Simulation summary

DFT-HSE06 predicts that Fe4Te3Se (Cmm2) has a calculated minimum direct band gap of 1.37 eV and a calculated E_g^SOC of 1.35 eV.

r2SCAN+rVV10 predicts that Ba3PS (P2_1/m, No. 11) has a calculated minimum direct band gap of 0.60 eV.

r2SCAN+rVV10 predicts that USI3 (Imma) has a calculated minimum direct band gap of 0.92 eV.

DFT-HSE06 predicts that KCr4VSe8 (P-1) has a calculated minimum direct band gap of 1.10 eV.

GW (G0W0 from r2SCAN) gives cubic FeS2 a calculated minimum direct band gap of 1.06 eV, a Z_VBM of 0.67 and a QP renormalization factor Z_CBM of 0.78.

GW (G0W0 from r2SCAN) gives BaCu2S2 (I4/mmm) a calculated minimum direct band gap of 1.59 eV, a calculated E_g^SOC of 1.59 eV and a calculated minimum direct band gap with spin-orbit coupling of 1.59 eV. Measurements on BaCu2S2 (phase not stated) find a band gap of 2.3 eV. Measurements on BaCu2S2 (α, Pnma) find a band gap of 2.3 eV.

GW (G0W0 from HSE06) predicts that GaInCu2Te4 (I-42m, No. 121) has a calculated minimum direct band gap of 1.09 eV, a calculated E_g^SOC of 0.93 eV and a calculated minimum direct band gap with spin-orbit coupling of 0.93 eV. In the lab, GaInCu2Te4 (alloy, I-42d) shows a band gap of 1.27 eV (film, optical absorption).

GW (G0W0 from r2SCAN) predicts that UNa2F8 (I4/mmm, No. 139) has a calculated minimum direct band gap of 6.26 eV, a Z_VBM of 0.73, a QP renormalization factor Z_CBM of 0.72, a calculated E_g^SOC of 6.08 eV and a calculated minimum direct band gap with spin-orbit coupling of 6.13 eV.